{"formula": "In₂Ag₃Sb₂", "sg": "P1̄", "xc": "GGA-PBEsol", "remark": "doubtful: the cells may differ in a second way, such as a distortion that only some of them made, so their differences needn't come from the stated change", "mean density of states in a window of roughly ±0.4 eV centred on E_F [states/eV per atom]": 0.345}
{"formula": "In₄SrBaO₈", "sg": "Pm", "xc": "LDA", "remark": "doubtful: it includes the strain energy of another functional's geometry", "E_form [eV atom⁻¹]": -2.22}
{"formula": "Ta₂Se", "sg": "P4/nmm", "case": "tantalum-site lead (13-fold site), 1 out of 16", "xc": "vdW-DF-cx", "mean density of states in a window of roughly ±0.4 eV centred on E_F [states/eV per atom]": 0.495}
{"formula": "Ir₅Ru₄V₄", "sg": "I4/m", "case": "(101) slab, 10.5 Å thin film", "xc": "r2SCAN+SOC", "theoretical bandgap [eV]": 0.00}
{"formula": "Co3PdNi2", "sg": "P-6m2", "xc": "PET-OMat-S (machine-learned potential)", "compression modulus [GPa]": 179}
{"formula": "InAlZn₂N₂O₂", "sg": "Pc", "xc": "r²SCAN", "electron effective mass [mₑ]": 0.19}
{"formula": "TlKSe₃", "sg": "Cmc2₁", "case": "(110) slab, 6.0 Å thin film", "xc": "HSE", "specific surface energy [J/m²]": 0.12}
{"formula": "AlIn₄Ti₅", "sg": "P4/mmm", "case": "(101) slab, 5.8 Å thin film", "xc": "r2SCAN+SOC", "mean density of states in a window of roughly ±0.2 eV centred on E_F [states/eV per atom]": 1.460}
{"formula": "avogadrite (KBF₄)", "sg": "Pnma", "case": "(001) slab, 10.5 Å thin film", "xc": "r²SCAN", "electron affinity [eV]": 0.59}
{"formula": "NiB₄", "sg": "R3̄m", "case": "(112̄0) slab, 5.8 Å thin film", "xc": "HSE12s", "theoretical bandgap [eV]": 0.00}
{"formula": "In₃ZrHf₃", "sg": "P6₃/m", "case": "(0001) slab, 10.0 Å thin film", "xc": "r²SCAN", "specific surface energy [J/m²]": 1.33}
{"formula": "Be2HgZn3Te6", "sg": "Cm", "case": "Cl substituting for Te (site 6 of 6), 1 in 18", "xc": "HSE", "theoretical largest gap near E_F [eV]": 1.449, "theoretical E_gap (HOMO-LUMO) [eV]": 0.000}
{"formula": "FeIrGa", "sg": "P-62m", "case": "neutral Fe vacancy, 27-atom cell, from the pure elements", "xc": "r²SCAN", "formation energy [eV]": 1.22}
{"formula": "V₂CaO₅", "sg": "Pmmn", "case": "calcium-site indium, 1 out of 4", "xc": "PBEsol+DMFT", "largest local d moment surviving at long times in the paramagnet [Bohr magnetons]": 0.997, "max. instantaneous d moment [Bohr magnetons]": 1.588}
{"formula": "MoWTa₂C₄", "sg": "P3m1", "case": "(112̄0) slab, 5.9 Å thin film", "xc": "HSE", "theoretical bandgap [eV]": 0.00}
{"formula": "Mo₂TiWS₈", "sg": "Imm2", "case": "neutral titanium on the molybdenum site, 24-atom cell, chemical potentials of the pure elements", "xc": "HSE06+D3(BJ)", "remark": "doubtful: it includes the strain energy of another functional's geometry", "formation energy [eV]": -0.31}
{"formula": "AlIn₂ScN₄", "sg": "I4̄", "case": "(100) slab, 4.8 Å thin film", "xc": "HSE", "theoretical bandgap [eV]": 1.35}
{"formula": "W₂N₃", "sg": "P6₃/mmc", "case": "nitrogen-site sulfur (3-fold site), 1 out of 24", "xc": "r²SCAN", "remark": "doubtful: it includes the strain energy of another functional's geometry", "substitution energy E_sub [eV]": -1.69}
{"formula": "Au", "sg": "Fm3̄m", "xc": "EAM (force field)", "mean atomic volume [Å³/atom]": 17.9, "measured": "volume 16.88 Å³/atom (293 K, diffraction)"}
{"formula": "Ga₂BaSi₂", "sg": "Cmcm", "case": "neutral silicon vacancy defect, 30 atoms/cell", "xc": "r²SCAN", "average outward relaxation of the first-neighbor shell around the defect [Å]": 0.037, "greatest distance moved by any host atom [Å]": 0.121}
{"formula": "CoLa₂Ba", "sg": "P3̄m1", "xc": "HSE", "mean atomic volume [Å³/atom]": 37.5}
{"formula": "Mo₅W₇", "sg": "Cmmm", "case": "tungsten-site rhenium (site 2 of 3), 1 out of 14", "xc": "r2SCAN+D3(BJ)", "substitution energy E_sub [eV]": 0.06}
{"formula": "YGe", "sg": "C2/c", "case": "neutral germanium on the yttrium site, 32 atoms/cell", "xc": "HSE", "mean density of states in a window of roughly ±0.4 eV centred on E_F [states/eV per atom]": 0.427}
{"formula": "Al₄ZnO₇", "sg": "C2/c", "case": "neutral zinc on the aluminum site (site 2 of 2), 48-atom cell, chemical potentials of the pure elements", "xc": "LDA", "remark": "doubtful: it includes the strain energy of another functional's geometry", "formation energy [eV]": 6.51}